{"formula": "spinel zinc ferrite", "sg": "Fd-3m, #227", "xc": "RPBE", "polycrystalline shear modulus G [GPa]": 57.3, "Young's modulus of a randomly oriented polycrystal [GPa]": 152, "ν (polycrystalline)": 0.323, "C11 [GPa]": 194, "C12 [GPa]": 118, "C13 [GPa]": 118, "lab value": "shear modulus = 62.5 GPa (single crystal, Hill average of ultrasonic elastic constants of Watanabe et al.), C11 = 233.8 GPa (single crystal, 0 K, ultrasound velocity), C12 = 140.8 GPa (single crystal, ultrasonic)"}
{"formula": "FeCr2O4", "sg": "Fd-3m", "xc": "MS2", "polycrystalline shear modulus G [GPa]": 61.0, "Young's modulus of a randomly oriented polycrystal [GPa]": 165, "ν (polycrystalline)": 0.356, "C11 [GPa]": 250, "C12 [GPa]": 163, "C13 [GPa]": 163, "lab value": "shear modulus = 104.9 GPa (chromite, spinel, single crystal, 298 K), C11 = 322.5 GPa (chromite, single crystal, 298 K), C12 = 143.7 GPa (chromite, single crystal, 298 K)"}
{"formula": "magnesium aluminate spinel", "sg": "Fd-3m, #227", "xc": "LAK", "polycrystalline shear modulus G [GPa]": 111, "Young's modulus of a randomly oriented polycrystal [GPa]": 282, "ν (polycrystalline)": 0.268, "C11 [GPa]": 290, "C12 [GPa]": 159, "C13 [GPa]": 159, "lab value": "shear modulus = 104 GPa (spinel, ceramic, hot-pressed, theoretically dense), Young's modulus = 240 GPa (spinel, ceramic, 293 K), Poisson's ratio = 0.26 (spinel, polycrystal), C11 = 292.2 GPa (spinel, single crystal, 300 K), C12 = 155.4 GPa (spinel, 293 K)"}
{"formula": "Bi4Ge3O12", "sg": "I-43d", "xc": "DFT (LDA)", "polycrystalline shear modulus G [GPa]": 46.4, "Young's modulus of a randomly oriented polycrystal [GPa]": 113, "ν (polycrystalline)": 0.213, "C11 [GPa]": 133, "C12 [GPa]": 31.8, "C13 [GPa]": 31.8, "lab value": "C11 = 115.8 GPa (single crystal, 298 K), C12 = 27 GPa (single crystal, 298 K)"}
{"formula": "Bi2ZnB2O7", "sg": "Pba2", "xc": "vdW-DF-cx", "polycrystalline shear modulus G [GPa]": 46.1, "Young's modulus of a randomly oriented polycrystal [GPa]": 120, "ν (polycrystalline)": 0.307, "C11 [GPa]": 171, "C12 [GPa]": 70.7, "C13 [GPa]": 70.8}
{"formula": "NaCl-type ytterbium monosulfide", "xc": "revPBE", "polycrystalline shear modulus G [GPa]": 46.2, "Young's modulus of a randomly oriented polycrystal [GPa]": 108, "ν (polycrystalline)": 0.170, "C11 [GPa]": 142, "C12 [GPa]": 11.4, "C13 [GPa]": 11.4}
{"formula": "chalcopyrite silver gallium selenide", "sg": "I-42d, #122", "xc": "vdW-DF2", "polycrystalline shear modulus G [GPa]": 13.9, "Young's modulus of a randomly oriented polycrystal [GPa]": 37.4, "ν (polycrystalline)": 0.344, "C11 [GPa]": 54.5, "C12 [GPa]": 34.3, "C13 [GPa]": 34.1, "lab value": "C11 = 80.1 GPa (inelastic neutron scattering), C12 = 51.6 GPa (inelastic neutron scattering), C13 = 52.6 GPa (inelastic neutron scattering)"}
{"formula": "Cr2GaC", "sg": "P63/mmc", "xc": "BLYP", "polycrystalline shear modulus G [GPa]": 90.5, "Young's modulus of a randomly oriented polycrystal [GPa]": 223, "ν (polycrystalline)": 0.231, "C11 [GPa]": 252, "C12 [GPa]": 70.0, "C13 [GPa]": 85.9}
{"formula": "rock-salt vanadium nitride", "xc": "vdW-DF2", "polycrystalline shear modulus G [GPa]": 118, "Young's modulus of a randomly oriented polycrystal [GPa]": 304, "ν (polycrystalline)": 0.287, "C11 [GPa]": 403, "C12 [GPa]": 155, "C13 [GPa]": 155, "lab value": "shear modulus = 142 GPa (NaCl type), Young's modulus = 357 GPa (NaCl type); VN (Fm-3m): Poisson's ratio = 0.256 (film, VRH average of measured elastic constants); VN (cubic, Fm-3m): C11 = 537 GPa (epitaxial single-crystal film on MgO(001), 2.6 um thick, SAW velocity directional variation), C12 = 142 GPa (epitaxial single-crystal film on MgO(001), 2.6 um thick, SAW velocity directional variation)"}
{"formula": "α-titanium(III) oxide", "xc": "r2SCAN+U", "polycrystalline shear modulus G [GPa]": 72.3, "Young's modulus of a randomly oriented polycrystal [GPa]": 191, "ν (polycrystalline)": 0.323, "lab value": "shear modulus = 94.5 GPa, Poisson's ratio = 0.302 (α-Al2O3 type, 296 K, Hill average of single-crystal constants, ultrasonic pulse)"}
{"formula": "GaN (gallium nitride)", "xc": "DFT-PBE", "polycrystalline shear modulus G [GPa]": 104, "Young's modulus of a randomly oriented polycrystal [GPa]": 260, "ν (polycrystalline)": 0.248, "C11 [GPa]": 324, "C12 [GPa]": 113, "C13 [GPa]": 80.3, "lab value": "shear modulus = 121 GPa (hexagonal, Voigt average of measured single-crystal stiffnesses), Young's modulus = 305 GPa (hexagonal, Voigt average of measured single-crystal stiffnesses), Poisson's ratio = 0.23 (wurtzite), C11 = 390 GPa (wurtzite), C12 = 145 GPa (298 K), C13 = 106 GPa (wurtzite)"}
{"formula": "fluorite-type Ga2Au", "xc": "AM05", "polycrystalline shear modulus G [GPa]": 19.3, "Young's modulus of a randomly oriented polycrystal [GPa]": 54.0, "ν (polycrystalline)": 0.397, "C11 [GPa]": 104, "C12 [GPa]": 79.7, "C13 [GPa]": 79.7}
{"formula": "Mn5Si3O12 garnet", "xc": "PBE0", "polycrystalline shear modulus G [GPa]": 60.6, "Young's modulus of a randomly oriented polycrystal [GPa]": 160, "ν (polycrystalline)": 0.322}
{"formula": "orthorhombic perovskite OsNaO3", "xc": "HSE06+D3", "polycrystalline shear modulus G [GPa]": 107, "Young's modulus of a randomly oriented polycrystal [GPa]": 268, "ν (polycrystalline)": 0.249, "C11 [GPa]": 320, "C12 [GPa]": 78.0, "C13 [GPa]": 159}
{"formula": "tephroite (manganese orthosilicate)", "xc": "RPBE", "polycrystalline shear modulus G [GPa]": 28.8, "Young's modulus of a randomly oriented polycrystal [GPa]": 72.2, "ν (polycrystalline)": 0.252, "C11 [GPa]": 115, "C12 [GPa]": 54.5, "C13 [GPa]": 5.1, "lab value": "shear modulus = 54.6 GPa (olivine, single crystal, 298 K, Hill average of single-crystal constants, resonance), Poisson's ratio = 0.314 (olivine, single crystal, 298 K, Hill average of single-crystal constants, resonance)"}
{"formula": "pyrite iron disulfide", "sg": "Pa-3, #205", "xc": "BLYP", "polycrystalline shear modulus G [GPa]": 112, "Young's modulus of a randomly oriented polycrystal [GPa]": 259, "ν (polycrystalline)": 0.155, "C11 [GPa]": 318, "C12 [GPa]": 28.7, "C13 [GPa]": 28.7, "lab value": "shear modulus = 132.5 GPa (pyrite), Young's modulus = 286.8 GPa (pyrite, 298 K, average value), Poisson's ratio = 0.137 (pyrite), C11 = 367 GPa (pyrite, single crystal, 298 K), C12 = 31 GPa (single crystal, ultrasonic)"}